{"compound": "Zr2SeTe3", "space_group": "P3m1", "method": "r2SCAN meta-GGA", "remark": "doubtful: it includes the strain energy of another functional's geometry", "E_form [eV atom⁻¹]": -1.15}
{"compound": "CoNiSi4", "space_group": "P4/mmm, No. 123", "method": "r2SCAN meta-GGA", "remark": "doubtful: it includes the strain energy of another functional's geometry", "E_form [eV atom⁻¹]": -0.43}
{"compound": "HfZr3C2N2", "space_group": "Pmm2, No. 25", "system": "(2,2) superlattice", "method": "MACE-MPA-0 (machine-learned potential)", "E_form [eV atom⁻¹]": -1.38}
{"compound": "rock-salt AgCl", "space_group": "Fm-3m", "experimental value": "formation enthalpy = -127.1 kJ/mol (298 K)", "method": "DFT (PBE)", "remark": "doubtful: it includes the strain energy of another functional's geometry", "E_form [eV atom⁻¹]": -0.58}
{"compound": "Cd2SeTe", "space_group": "P3m1, No. 156", "method": "PET-OMat-S (machine-learned potential)", "E_form [eV atom⁻¹]": -0.53}
{"compound": "EuSrAu2As2", "space_group": "P-3m1", "method": "PET-OMat-S (machine-learned potential)", "E_form [eV atom⁻¹]": -0.93}
{"compound": "NiPtAg2Cu4", "space_group": "P4/mmm", "system": "1 + 1 superlattice", "method": "SevenNet-0 (machine-learned potential)", "E_form [eV atom⁻¹]": 0.06}
{"compound": "HfZrS2TeSe", "space_group": "Pm, No. 6", "system": "(2,2) superlattice", "method": "PBE+D3(BJ)", "E_form [eV atom⁻¹]": -1.38}
{"compound": "PtNiZn2", "space_group": "Pmmm", "method": "DFT (PBEsol)", "remark": "doubtful: it includes the strain energy of another functional's geometry", "E_form [eV atom⁻¹]": -0.40}
{"compound": "FeCoPt3PdNi2", "space_group": "Pmm2, No. 25", "system": "(2,2) superlattice", "method": "SevenNet-0 (machine-learned potential)", "E_form [eV atom⁻¹]": -0.04}
{"compound": "BaLaAl2Si2", "space_group": "P6/mmm, No. 191", "system": "(2,2) superlattice", "method": "PW91", "remark": "doubtful: it includes the strain energy of another functional's geometry", "E_form [eV atom⁻¹]": -0.43}
{"compound": "Ti4AlGaC2", "space_group": "P-6m2, No. 187", "system": "(1,1) superlattice", "method": "DFT (PBEsol)", "E_form [eV atom⁻¹]": -0.80}
{"compound": "HfMgZn4", "space_group": "Pmma, No. 51", "system": "(2,2) superlattice", "method": "DFT (PBE)", "E_form [eV atom⁻¹]": -0.17}
{"compound": "Mg2TeSe", "space_group": "P4/mmm", "system": "3 + 3 superlattice", "method": "DFT (PBEsol)", "E_form [eV atom⁻¹]": -1.05}
{"compound": "SrCaN", "space_group": "P2/c, No. 13", "system": "(2,2) superlattice", "method": "DFT (PBEsol)", "E_form [eV atom⁻¹]": -0.74}
{"compound": "V2TaNbO8", "space_group": "P-4m2, No. 115", "system": "(2,2) superlattice", "method": "DFT (PBEsol)", "E_form [eV atom⁻¹]": -2.60}
{"compound": "GeSiO4", "space_group": "P21, No. 4", "method": "MACE-MPA-0+D3(BJ) (machine-learned potential)", "E_form [eV atom⁻¹]": -2.40}
{"compound": "In2AlBN4", "space_group": "P3m1, No. 156", "system": "(1,1) superlattice", "method": "r2SCAN meta-GGA", "remark": "doubtful: it includes the strain energy of another functional's geometry", "E_form [eV atom⁻¹]": -0.28}
{"compound": "In2AlNSb2", "space_group": "I-4m2, No. 119", "method": "PET-MAD-S 1.6 (machine-learned potential)", "E_form [eV atom⁻¹]": 0.04}
{"compound": "Ta2SnSiC4", "space_group": "P3m1, No. 156", "system": "(3,3) superlattice", "method": "DFT (PBE)", "remark": "doubtful: it includes the strain energy of another functional's geometry", "E_form [eV atom⁻¹]": 0.34}
{"compound": "CoNiCu2", "space_group": "P2/c, No. 13", "system": "(2,2) superlattice", "method": "MACE-MPA-0 (machine-learned potential)", "E_form [eV atom⁻¹]": 0.04}
{"compound": "rock-salt NaCl", "experimental value": "formation enthalpy = -411 kJ/mol (298 K, thermochemical table)", "method": "DFT (PBE)", "remark": "doubtful: it includes the strain energy of another functional's geometry", "E_form [eV atom⁻¹]": -2.06}
{"compound": "Zn4TeSeS2", "space_group": "Pm, No. 6", "system": "(2,2) superlattice", "method": "SevenNet-l3i5 (machine-learned potential)", "E_form [eV atom⁻¹]": -0.65}
{"compound": "anhydrous magnesium chloride (MgCl2)", "system": "two-dimensional structure", "method": "PBE+D4", "E_form [eV atom⁻¹]": -2.00}
{"compound": "LaYGe4", "space_group": "P6/mmm, No. 191", "system": "(1,1) superlattice", "method": "DFT (PBEsol)", "E_form [eV atom⁻¹]": -0.64}
{"compound": "SnGeS3Se", "space_group": "P3m1", "system": "1 + 1 superlattice", "method": "PBE+D3(BJ)", "E_form [eV atom⁻¹]": -0.34}
{"compound": "Li2HfTa", "space_group": "Pmm2", "method": "DFT (PBE)", "remark": "doubtful: it includes the strain energy of another functional's geometry", "E_form [eV atom⁻¹]": 0.37}
{"compound": "CsK3Cd2Hg2Sb4", "space_group": "P2/m, No. 10", "system": "(2,2) superlattice", "method": "PET-MAD-S 1.6+D3(BJ) (machine-learned potential)", "E_form [eV atom⁻¹]": -0.48}
{"compound": "NbOS", "system": "two-dimensional structure", "method": "PBE+D3(BJ)", "E_form [eV atom⁻¹]": -1.58}
{"compound": "VNbAsP", "space_group": "Imm2, No. 44", "method": "DFT (PBE)", "E_form [eV atom⁻¹]": -0.73}
{"compound": "Rh2SiGe", "space_group": "Pmc21, No. 26", "system": "(1,1) superlattice", "method": "r2SCAN meta-GGA", "E_form [eV atom⁻¹]": -0.68}
{"compound": "MoWSi2C4", "space_group": "P3m1, No. 156", "system": "(2,2) superlattice", "method": "DFT (PBEsol)", "E_form [eV atom⁻¹]": 0.29}